Simulation summary

monoclinic ZnKSiP₂ (#12), gap: own, wavelength: 589, thickness: 500
functional: r2SCAN with independent particles and r2SCAN's gap, at 589 nm
refractive index n (λ = 589 nm): 3.38
birefringence at 589 nm: 0.699

orthorhombic Li₂KAs (#59), gap: HSE06, wavelength: 589, thickness: 500
functional: PBE with independent particles and HSE06's gap, at 589 nm
refractive index n (λ = 589 nm): 2.91
birefringence at 589 nm: 0.337

trigonal Mg₂Li₄ON₂ (#164), gap: HSE06, wavelength: 589, thickness: 500
functional: r2SCAN with independent particles and HSE06's gap, at 589 nm
refractive index n (λ = 589 nm): 1.98
birefringence at 589 nm: 0.011

tetragonal GaInTe₅ (#82), gap: own, wavelength: 589, thickness: 500
functional: r2SCAN+rVV10 with independent particles and r2SCAN+rVV10's gap, at 589 nm
refractive index n (λ = 589 nm): 5.74
birefringence at 589 nm: 2.377

ScAcO3 (Imma)
functional: r2SCAN with independent particles and HSE06's gap, at 589 nm
refractive index n (λ = 589 nm): 2.08

tetragonal MoMgO₄ (#113), gap: HSE06, wavelength: 589, thickness: 500
functional: r2SCAN with independent particles and HSE06's gap, at 589 nm
refractive index n (λ = 589 nm): 2.42
birefringence at 589 nm: 0.194
measured: MoMgO4 (C2/m): refractive index 1.83 (powder, at 589 nm, middle principal value, grain immersion in white light)

hexagonal KTe (#194), gap: HSE06, wavelength: 589, thickness: 500
functional: PBE with independent particles and HSE06's gap, at 589 nm
refractive index n (λ = 589 nm): 2.49
birefringence at 589 nm: 1.277

rhombohedral In₂LiP₂ (#166), gap: own, wavelength: 589, thickness: 500
functional: r2SCAN with independent particles and r2SCAN's gap, at 589 nm
refractive index n (λ = 589 nm): 4.11
birefringence at 589 nm: 0.709